Calculated properties

Formula, Space group, System, Theory, Remark, Result, observed
LaPd4Ag2, I4/mmm, -, GGA-PBEsol, -, average volume per atom 17.7 Å^3/atom, -
InLaSe₂, Amm2, -, LDA, -, enthalpy of formation -1.40 eV atom⁻¹, -
AgYSrTe₃, Cmcm, -, GGA-PBEsol, -, enthalpy of formation -1.22 eV atom⁻¹, -
Ba₃SrS₄, R3̄m, -, r²SCAN, -, mh* (harmonic average over directions) 0.617 m₀, -
zinc-blende gallium arsenide, -, -, GGA-PBEsol, without LO-TO splitting, highest-frequency Γ mode without LO–TO splitting 262 cm^-1, highest zone-centre phonon = 269 cm⁻¹ (far-infrared ellipsometry)
GaAuLa, Imm2, -, r²SCAN, -, mean density of states in a window of roughly ±0.4 eV centred on EF 0.449 states/eV per atom; directionally averaged bare plasma frequency 2.944 eV; ρ × λ (directional average) 27.78 10⁻¹⁶ Ω m², -
Zn₄MgSeTe₄, Imm2, uniaxial strain ∥ [001]: +2.4%, r²SCAN, -, average volume per atom 28.5 Å^3/atom, -
ZrSrP₂O₈, C2/m, -, GGA-PBEsol, doubtful: two programs disagree under PBEsol, mh* (harmonic average over directions) 5.301 m₀, -
Zn5Se4Te, R3m, -, PBEsol+D3(BJ)+U, -, mh* (harmonic average over directions) 0.279 m₀, -
cubic perovskite CsYbCl3, Pm-3m, +2.4% uniaxial strain along [110], GGA-PBEsol, doubtful, average nearest-neighbour interatomic distance 2.860 angstrom; shortest Cs–neighbor distance in the first coordination shell 3.694 angstrom; longest Cs–neighbour distance in the first coordination sphere 3.832 angstrom, -
V₂CaO₄, Fd3̄m, -, r2SCAN+rVV10, -, total magnetic moment per atom 0.57 μB/atom, -
Ga₂CS, I4̄2d, -1.2% (100) biaxial strain, PBEsol+D3(BJ), -, computed band gap Eg 1.51 eV, -
CaCP₂, R3̄m, -, MS2, -, electron effective mass 0.71 m₀, -
ScCaGe₂, Amm2, -, WC, -, mean density of states in a window of roughly ±0.2 eV centred on EF 0.613 states/eV per atom; average Fermi velocity 3.571 10⁵ m/s, -
Zn₅Hg₃S₈, P3m1, -, PET-OMat-S (machine-learned potential), -, wavenumber of the lowest-lying optical phonon at the Brillouin zone centre (negative if imaginary) 19.60 cm^-1; mean phonon thermal conductivity κph at a temperature of 300 K 1.492 W/m·K; κph(300 K) perpendicular to the c axis 1.807 W/m·K; phonon thermal conductivity along the c-axis at 300 K 0.861 W/m·K; average lattice thermal conductivity of the isotopically pure crystal at 300 K 1.519 W/m·K, -
indium phosphate, I4̄, -, MACE-MPA-0 (machine-learned potential), -, C44 12.25 GPa; νH 0.224; longitudinal acoustic velocity (polycrystalline average) 3.283 km/s; polycrystalline transverse sound velocity 1.958 km/s; Debye characteristic temperature from elastic data 243.6 K, -
AlRuGa, Cmcm, -, HSE, -, G_Hill 134.5 GPa; isotropic Young's modulus in the Voigt–Reuss–Hill (VRH) scheme 325.4 GPa; νH 0.210; longitudinal acoustic velocity (polycrystalline average) 6.778 km/s; polycrystalline transverse sound velocity 4.109 km/s; Debye characteristic temperature from elastic data 564.4 K, -
HgPbF6, R-3, on the lattice of HgSnF6, AM05, -, wavenumber of the lowest-lying optical phonon at the Brillouin zone centre (negative if imaginary) 51.21 cm^-1, -
MgZnCd5Te7, Cm, at 3 GPa, PET-OMAD-S (machine-learned potential), -, average volume per atom 31.1 Å^3/atom, -
Rb2CdF4, I4/mmm, -, GGA-PBEsol, -, enthalpy of formation -2.51 eV atom⁻¹, -
wurtzite cadmium selenide, -, -0.5% (101̄0) biaxial strain, r²SCAN, -, computed min. direct gap 1.106 eV, unstrained CdSe (P63mc): band gap = 1.74 eV (300 K)
SnAlTe₃, P3̄1m, -, optPBE-vdW, -, compression modulus 22 GPa, -
Sr₂BaS₃, P3̄m1, -, GGA-PBEsol, -, enthalpy of formation -2.18 eV atom⁻¹, -
SrLiNaSiO₄, I4̄, -2% (001) biaxial strain, GW (G0W0 from PBE), -, computed min. direct gap 7.484 eV, -